Computed values

CrGeO3 (R-3); PBEsol (remark: doubtful: it relaxed to a cell whose proportions differ from the given one's by over 8%); DOS within ~0.2 eV of E_F: 0.799 states/eV per atom; highest spin moment of any atom: 1.879 μB
rubidium bromide (Pm-3m); LDA; mean atomic volume: 31.2 Å^3/atom [expt.: RbBr (Fm-3m): volume 40.65 Å³/atom (diffraction)]
Hf2ZrMoN4 (P-6m2), P-6m2 order with 14% unlike pairs; PBEsol; E_f: -1.28 eV per atom
Co8Ge3Si (P-6m2); optB88-vdW (remark: doubtful: it includes the strain energy of another functional's geometry); E_f: -0.08 eV per atom
CoFePt (Imm2); RPBE; DOS within ~0.2 eV of E_F: 1.060 states/eV per atom; ⟨v_F⟩: 2.854 10⁵ m/s; spin polarization near the Fermi level: -68.27 %; highest spin moment of any atom: 2.791 μB
La7Ni3 (P63mc); LDA; DOS within ~0.4 eV of E_F: 1.184 states/eV per atom
CaO3W (Pm-3m); PBEsol; Poisson's ratio (Voigt–Reuss–Hill average): 0.392; polycrystalline longitudinal elastic wave velocity v_l: 6.169 km s⁻¹; aggregate shear-wave velocity V_S: 2.596 km s⁻¹; Debye temperature from elastic constants: 379.7 K
HfPtS2Se2, 2D slab, +1.6% in-plane biaxial strain; PBEsol (remark: doubtful); ionisation energy: 5.81 eV
CaIn2P2 (P63/mmc); PET-MAD-S 1.6 (machine-learned potential); E_f: -0.77 eV per atom
AlN3ScY (P3m1), under uniaxial strain of +0.8% in the [1-100] direction; PBE; calculated minimum vertical band gap: 1.536 eV
FePSe3 (R-3), under 3 GPa; PBE+D3(BJ) (remark: doubtful); DOS within ~0.2 eV of E_F: 0.507 states/eV per atom
AuCl4Tl (C2/m); PET-MAD-S 1.6 (machine-learned potential) (remark: doubtful: it includes the strain energy of another functional's geometry); E_f: -0.54 eV per atom
Pb2ZrSnO6 (R3m), +0.8% biaxial strain in the (0001) plane; PBE; conduction-band effective mass: 0.35 m_0
TaTe2, sheet, +1.5% biaxial strain in its plane; PBE; DOS within ~0.2 eV of E_F: 0.924 states/eV per atom; energy difference ΔE with respect to the unstrained lattice: 5.376 meV atom⁻¹; average in-plane stress (tensile positive): 1.433 N/m
rubidium aluminate (Fd-3m), +3% (110) biaxial strain, out-of-plane dimension fixed; PET-OMAD-S (machine-learned potential); energy difference ΔE with respect to the unstrained lattice: 19.18 meV atom⁻¹; avg. in-plane stress (+ = tension): 5.873 GPa
In6Sb5N (P31m), -1.2% biaxial strain in the (0001) plane; PBEsol; DOS within ~0.4 eV of E_F: 0.110 states/eV per atom; energy difference ΔE with respect to the unstrained lattice: 2.989 meV atom⁻¹; avg. in-plane stress (+ = tension): -1.272 GPa
BiClMnS2 (C2/m), ε_biax = +2% in the (001) plane; PBEsol; highest spin moment of any atom: 4.259 μB; energy difference ΔE with respect to the unstrained lattice: 4.289 meV atom⁻¹; avg. in-plane stress (+ = tension): 1.717 GPa
LuYAl2O6 (P4/mmm); MACE-MPA-0 (machine-learned potential); mean atomic volume: 10.0 Å^3/atom
CoCr4Li5O10 (R-3m); PBE+U; net magnetic moment μ: 0.60 μB per atom
C3GeSi4 (Amm2); r²SCAN+rVV10; calculated energy gap: 0.00 eV
cinnabar (mercury sulfide) (P3221), ε_biax = -3% in the (0001) plane; revPBE+D3(BJ); mean atomic volume: 22.1 Å^3/atom [expt.: unstrained HgS (P3221): volume 23.55 Å³/atom (diffraction)]
GeS3SeSn (P1), +3% (001) biaxial strain, out-of-plane dimension fixed; r2SCAN; conduction-band effective mass: 0.44 m_0
titanium nitride, keeping the ZrN lattice; PBEsol; single-crystal elastic constant C44: 127.8 GPa; Poisson's ratio (Voigt–Reuss–Hill average): 0.129; polycrystalline longitudinal elastic wave velocity v_l: 6.836 km s⁻¹; aggregate shear-wave velocity V_S: 4.463 km s⁻¹; Debye temperature from elastic constants: 639.5 K [expt.: unstrained TiN (B1, Fm-3m): Debye temperature 636 K (calorimetric, computed per mole of metal atoms, not per mole of all atoms, low-temperature specific heat); unstrained TiN (cubic, Fm-3m): Poisson's ratio 0.19]
silver chromium disulfide (R3m), nonmagnetic calculation; AM05 (remark: doubtful: it includes the strain energy of another functional's geometry); ΔE vs. ferromagnetic start: 495.6 meV per Cr atom
N4PSc5 (R-3m), +4.5% (11-20) biaxial strain, out-of-plane dimension fixed; PBE; ⟨d_NN⟩: 2.306 Å; smallest first-neighbour distance of phosphorus: 2.756 Å; maximum distance from P to its first-shell neighbors: 2.785 Å
In3GaP3Bi (Pmm2); PBEsol; mean atomic volume: 26.5 Å^3/atom
SSe3Ti2, 2D slab, -1.5% in-plane uniaxial strain perpendicular to the shortest lattice vector; LDA (remark: doubtful); DOS within ~0.2 eV of E_F: 0.282 states/eV per atom
W2Se3S, sheet; PW91 (remark: doubtful); ionisation energy: 5.46 eV
C3NbTaW (Imm2); PET-OMat-S (machine-learned potential) (remark: without LO-TO splitting); highest optical phonon frequency at Γ: 651 cm⁻¹
Al2C3Zr5 (R-3m), ε_biax = +1.6% in the (11-20) plane; AM05; DOS within ~0.2 eV of E_F: 0.311 states/eV per atom
N2WZr (R-3m); r2SCAN; ρ: 11.43 g/cm3; ⟨d_NN⟩: 2.213 Å; unit cell dimension a: 3.184 Å; c-axis length: 15.05 Å; W-site bond length averaged over the 6 nearest neighbours: 2.200 Å
NbOs2Al (Fm-3m); PBE (remark: without LO-TO splitting); highest optical phonon frequency at Γ: 302 cm⁻¹